Computed values

Li$_{2}$Te (space group P4/nmm, tetragonal) was studied in DFT (PBEsol), where its mean atomic volume equals 20.7 A^3/atom. In experiments on Li2Te (Fm-3m), the volume is 22.93 Å³/atom (diffraction).
AgInTe2O8 (space group C2/m) (+3% biaxial strain in the (001) plane) was studied in r2SCAN+SOC (remark: doubtful: it relaxed to a cell whose proportions differ from the given one's by over 8%), where its mean atomic volume equals 16.4 A^3/atom.
Al$_{4}$AsSbBi$_{2}$ (space group P2/m, monoclinic) was studied in DFT (PBEsol), where its mean atomic volume equals 23.0 A^3/atom.
Ti2MoAl3 (space group Cmmm) was studied in DFT (r2SCAN), where its mean atomic volume equals 15.6 A^3/atom.
Within DFT (r2SCAN), MgZn3O4 (space group P3m1) (+0.75% uniaxial strain along [0001]) is found to have a mean atomic volume of 11.9 A^3/atom.
PbSe$_{2}$ (space group Pa$\bar{3}$, cubic) ((111) plane strained biaxially by -1.2%) was studied in hybrid DFT (HSE06), where its mean atomic volume equals 31.4 A^3/atom.
Within r2SCAN+SOC, BaMg$_{2}$AgAl (space group I4mm, tetragonal) is found to have a mean atomic volume of 27.1 A^3/atom.
BaTlO$_{6}$I (space group P312, trigonal) was studied in OFR2, where its mean atomic volume equals 16.6 A^3/atom.
Within PET-OMAD-S (machine-learned potential), Ge$_{2}$C$_{3}$ (space group Imma, orthorhombic) is found to have a mean atomic volume of 11.7 A^3/atom.
KYTe2 (space group R3m) was studied in DFT (LDA), where its mean atomic volume equals 33.2 A^3/atom.
Within PET-OMAD-S (machine-learned potential), K2PtCl6-type Rb$_{2}$TiCl$_{6}$ is found to have a mean atomic volume of 27.0 A^3/atom. Experimentally, Rb2TiCl6 (Fm-3m) has a volume of 27.13 Å³/atom (diffraction).
Within r2SCAN+D3(BJ)-ATM, K$_{2}$NaAgO$_{2}$ (space group P$\bar{4}$m2, tetragonal) is found to have a mean atomic volume of 16.4 A^3/atom.
Within MACE-MPA-0 (machine-learned potential), Ti$_{4}$SiO (space group P2/m, monoclinic) is found to have a mean atomic volume of 14.1 A^3/atom.
Ge$_{2}$SiC (space group P3m1, trigonal) was studied in optPBE-vdW, where its mean atomic volume equals 17.2 A^3/atom.
Sc$_{2}$ZnHfO$_{6}$ (space group R3, rhombohedral) was studied in r2SCAN+D3(BJ), where its mean atomic volume equals 11.5 A^3/atom.
Within OFR2, W$_{3}$Cr (space group Fm$\bar{3}$m, cubic) is found to have a mean atomic volume of 14.7 A^3/atom.
Within HISS, LaNiSn$_{2}$Ge (space group I4mm, tetragonal) is found to have a mean atomic volume of 21.8 A^3/atom.
Within N12, GaAl$_{3}$AsSb$_{3}$ (space group Amm2, orthorhombic) (at a pressure of 2 GPa) is found to have a mean atomic volume of 26.2 A^3/atom.
Within r2SCAN+rVV10, SnPbCdO2Cl2 (space group Cm) is found to have a mean atomic volume of 20.9 A^3/atom.
TaP (space group I4$_{1}$md, tetragonal) (-1.6% [110] uniaxial strain) was studied in PET-MAD-S 1.6+D3(BJ) (machine-learned potential), where its mean atomic volume equals 15.3 A^3/atom.
Ba$_{2}$LaZrO$_{6}$ (space group C2/m, monoclinic) (at a pressure of 4 GPa) was studied in r2SCAN+SOC, where its mean atomic volume equals 16.2 A^3/atom.
SrTiF$_{6}$ (space group R$\bar{3}$m, rhombohedral) was studied in DFT (r2SCAN), where its mean atomic volume equals 12.9 A^3/atom.
Within HSE06+D3(BJ), BrCl (space group Cmcm) (remark: doubtful: it relaxed to a cell whose proportions differ from the given one's by over 8%) is found to have a mean atomic volume of 29.1 A^3/atom.
Within DFT (r2SCAN), Y$_{2}$Te$_{3}$ (space group Fddd, orthorhombic) is found to have a mean atomic volume of 35.4 A^3/atom.
Within DFT (LDA), In$_{3}$Ga$_{3}$Sb$_{2}$As$_{2}$P$_{2}$ (space group Cm, monoclinic) is found to have a mean atomic volume of 25.9 A^3/atom.
KLiMgO$_{2}$ (space group C2/m, monoclinic) was studied in DFT (r2SCAN), where its mean atomic volume equals 12.9 A^3/atom.
2H-Au was studied in DFT (r2SCAN), where its mean atomic volume equals 17.6 A^3/atom. In the lab, it shows a volume of 17.77 Å³/atom (diffraction).
CaPb2TeO6 (space group C2/m) was studied in MS-PBEl, where its mean atomic volume equals 14.8 A^3/atom.
Within OFR2, TiCrNiAl (space group F$\bar{4}$3m, cubic) is found to have a mean atomic volume of 13.8 A^3/atom.
Y2AuGe (space group Amm2) was studied in AM05, where its mean atomic volume equals 23.0 A^3/atom.
Zr$_{2}$Pt$_{2}$GeSn (space group R3m, rhombohedral) was studied in DFT (PBEsol), where its mean atomic volume equals 20.2 A^3/atom.
Within SevenNet-0 (machine-learned potential), V$_{3}$Mo$_{5}$ (space group P4/mmm, tetragonal) ((001) plane strained biaxially by -1.5%) is found to have a mean atomic volume of 14.8 A^3/atom.